monoclinic NaNiO2: theory against experiment

Bulk modulus. Calculations give 118 GPa with rev-vdW-DF2, 108 GPa with PBE, 135 GPa with HSEsol, Reuss's bound, as under hydrostatic pressure, 131 GPa with r2SCAN, 128 GPa with PBE0, 87.5 GPa with revPBE, Reuss's bound, as under hydrostatic pressure, 134 GPa with r2SCANh, 117 GPa with rVV10, 127 GPa with HSE06, 134 GPa with LDA, Reuss's bound, as under hydrostatic pressure, 83.3 GPa with RPBE, Reuss's bound, as under hydrostatic pressure, 140 GPa with HSEsol, 140 GPa with LDA and 123 GPa with PBEsol. In the lab it is 119.6 GPa (monoclinic Jahn-Teller distorted layered, 290 K, high-pressure neutron powder diffraction).

Néel temperature. Calculations give 26 K with r2SCAN+U. In the lab it is 20 K (from a peak in the susceptibility, on a powder).